Calculated properties

Formula, Symmetry, System, Functional, Remark, Result, experimental value
LaCoNb₂O₇Cl, P4/mmm, -, GGA-PBEsol, -, magnetic moment per atom 0.25 μB/atom, -
HfV2Te4, Cm, -, PBEsol+DMFT, -, largest local d moment surviving at long times in the paramagnet 3.010 μ_B; largest unscreened (instantaneous) d-shell local moment 3.213 μ_B, -
RbSbV₂O₆, I-42m, at 9 GPa, r2SCAN meta-GGA, -, volume strain εV -4.189 %, -
Nb2WS2Se4, P3m1, -, MS2, -, DOS within ~0.2 eV of EF 0.579 states/eV per atom, -
AlGaN2, R-3m, -, r²SCAN-L, -, calculated Eg (direct) 3.152 eV, -
C₁₆H₂₄B₂P₂, P-1, -, r²SCAN+D3(BJ), -, cell parameter a 6.667 Å; b lattice parameter 7.567 Å; unit cell dimension c 8.978 Å; ρ_calc 1.221 g/cm3; mean nearest-neighbour distance 1.155 Å; shortest bond length from P to its first coordination sphere 1.804 Å, "a = 6.761, b = 7.616, c = 9.075 Å (single crystal, 99 K, single-crystal X-ray diffraction, on the paper's own axes)"
ordered Sn₀.₅Ge₁.₅Pb₃, I-4m2, biaxially strained by +3% in the (001) plane, PET-MAD-S 1.6 (machine-learned potential), -, E(ε) − E(0) 9.833 meV/atom; half-trace of the in-plane stress tensor (compression negative) 1.439 GPa, -
Sn₆N₆TeS₂, P-31m, -, PET-MAD-S 1.6 (machine-learned potential), -, bulk elastic modulus 127 GPa, -
ScZrTaO6, P42nm, +0.75% shear strain between [001] and [110], mBEEF, -, direction-averaged hole mass mh (harmonic mean) 2.145 m0, -
cinnabar-type CdTe, -, -, HSE06 hybrid DFT, -, calculated Eg (direct) 1.037 eV, CdTe (F-43m): band gap = 1.44 eV (298 K)
Li₂CdGeS₃Te, Cm, -, GW (G0W0 from HSE06), -, calculated energy band gap 3.07 eV, -
YSe, P6₃mc, -, BLYP, doubtful: it relaxed to a cell whose proportions differ from the given one's by over 8%, volume 34.4 Å^3/atom, YSe (Fm-3m): volume = 23.19 Å³/atom (diffraction)
Pb₃CdSe₄, P4/mmm, -4.5% uniaxial deformation along [110], PET-MAD-S 1.6 (machine-learned potential), -, volume 27.2 Å^3/atom, -
Ag3Rh3Ni6Al4, Cm, -, MACE-MPA-0 (machine-learned potential), -, E_f -0.26 eV/atom, -
AsS, C2/c, at 3 GPa, r²SCAN0, -, calculated Eg (direct) 2.700 eV, -
LaAg2Ga2, I4/mmm, on the lattice of LaAg2Si2, SCAN+rVV10, -, DOS within ~0.2 eV of EF 0.561 states/eV per atom, -